Computed values

La2O2Se (lanthanum oxyselenide) [I4/mmm, no. 139] by MS1 → volume per atom 20.7 Å³ per atom [expt.: La2O2Se (P-3m1): volume 20.44 Å³/atom (diffraction)]
Be2TeO [Cm] by PET-OMAD-S (machine-learned potential) → bulk modulus B0 53 GPa
Sc4In3N7 [R-3m, no. 166] by r²SCAN → lattice parameter a 3.233 Å, c-axis length 55.22 Å, mass per unit volume 6.201 g/cm³, mean nearest-neighbour (NN) spacing 2.276 Å
Y4Te3S4 [C2/m, no. 12] by GGA-PBEsol → frequency of the lowest Γ-point optical mode (negative values denote imaginary frequencies) -32.62 1/cm, average high-frequency dielectric constant 9.165, orientationally averaged refractive index in the long-wavelength limit 3.027
Hg2Te2Se3S [Cm], +1.5% biaxial strain in the (001) plane by HSE06+D3(BJ) → computed direct gap Eg,dir 1.036 eV, strain-induced change in total energy 4.122 meV/atom, mean in-plane stress (negative in compression) 1.678 GPa
ZrZnGa2 [P4/mmm, no. 123] by RPA@r2SCAN → E_f -0.53 eV/atom
SrHfV2O8 [C2/m, no. 12] by MS2 (remark: doubtful: it includes the strain energy of another functional's geometry) → E_f -2.82 eV/atom
In2Ga2PAs3 [P3m1, no. 156] by r2SCAN+D3(BJ)-ATM → volume per atom 24.6 Å³ per atom
Mg3ZnO4 [Cmmm, no. 65], +2% biaxial strain in the (001) plane by r²SCAN → mean κ_lat (T = 300 K) 14.83 W m⁻¹ K⁻¹, directionally averaged lattice thermal conductivity at room temperature without isotope scattering 15.29 W m⁻¹ K⁻¹
BTe [R-3m, no. 166] by r2SCAN+D3(BJ) → static dielectric constant 8.9
TiW2NbC4 [Pmm2, no. 25] by MACE-MPA-0 (machine-learned potential) → polycrystalline shear modulus in the Voigt-Reuss-Hill approximation 158.3 GPa, aggregate Young's modulus Y (VRH) 411.2 GPa, ν_VRH 0.299, longitudinal sound velocity vl (polycrystalline) 7.097 km/s, aggregate shear-wave velocity VS 3.802 km/s, elastic Debye temperature θD 576.4 K
BaMg4Ga2Si [P4/mmm, no. 123] by GGA-PBEsol → frequency of the lowest Γ-point optical mode (negative values denote imaginary frequencies) 85.30 1/cm